Computed values

LaCaAuAg (F-43m), on the lattice of SrCaAuAg
functional: HISS
theoretical band gap: 0.00 eV

NbSiP (P4/nmm), +1.5% shear strain between [001] and [110]
functional: OFR2
theoretical band gap: 0.00 eV

SrMg5P4 (P-3m1)
functional: DFT-HSE06
theoretical band gap: 1.90 eV

Sr2NiAl2Ga (P-6m2), on the lattice of Sr2PdAl2Ga
functional: PBEsol+DMFT
theoretical band gap: 0.00 eV

Ga3AlPSb3 (Cm), -1% biaxial strain in the (010) plane
functional: DFT-r2SCAN
theoretical band gap: 0.32 eV

Hf2ZrTaSi2 (Fmm2)
functional: optB86b-vdW
theoretical band gap: 0.00 eV

In2Ga2PSbN2 (Pm)
functional: DFT-r2SCAN
theoretical band gap: 0.00 eV

Ba2InPO6 (Fm-3m)
functional: DFT-HSE06
theoretical band gap: 2.30 eV

RbK3Na2P2 (P3m1)
functional: WC
theoretical band gap: 0.33 eV

AlBN2 (R3m)
functional: B1WC
theoretical band gap: 4.40 eV

MgCdPbZnSe4 (I-4), +2% uniaxial strain along [110]
functional: r2SCAN+SOC
theoretical band gap: 1.34 eV

Ta5NbRh2 (P-4m2)
functional: DFT (LDA)
theoretical band gap: 0.00 eV

post-perovskite CaSnO3
functional: DFT-HSE06
theoretical band gap: 4.27 eV
experiment: CaSnO3 (Pnma): band gap 4.4 eV (powder, diffuse reflectance)

VMn2Ga (I4/mmm)
functional: DFT (LDA)
remark: doubtful
theoretical band gap: 0.00 eV

NaScAg2Cl6 (R3)
functional: DFT (LDA)
theoretical band gap: 2.70 eV

LaTiIr2Ga (I-4m2)
functional: r2SCAN+SOC
theoretical band gap: 0.00 eV

MgZnO2 (I41/amd), -2.25% biaxial strain in the (001) plane, other dimensions held
functional: AM05
theoretical band gap: 2.03 eV
experiment: Mg0.5Zn0.5O (alloy): band gap 4.5 eV (film, metastable solid solution)

BaMgOPo (P63mc)
functional: PBEsol+U
theoretical band gap: 1.73 eV

YCoAl2 (Cmcm)
functional: HSE12s
theoretical band gap: 0.00 eV

RbLiGeF6 (P312), +1.2% shear strain between [0001] and [1-100]
functional: r2SCAN+D3(BJ)
theoretical band gap: 7.28 eV

CaHgC4N4S4 (I-4)
functional: DD-RSH-CAM
theoretical band gap: 4.78 eV

PtSe2Cl6 (P-1)
functional: r2SCANh
theoretical band gap: 2.49 eV

Sc3Zr3Ru3CuPt2 (Imm2)
functional: rev-vdW-DF2
theoretical band gap: 0.00 eV

Zn3PdAg (C2/c), on the lattice of Ni3PdAg
functional: DFT-HSE06
theoretical band gap: 0.00 eV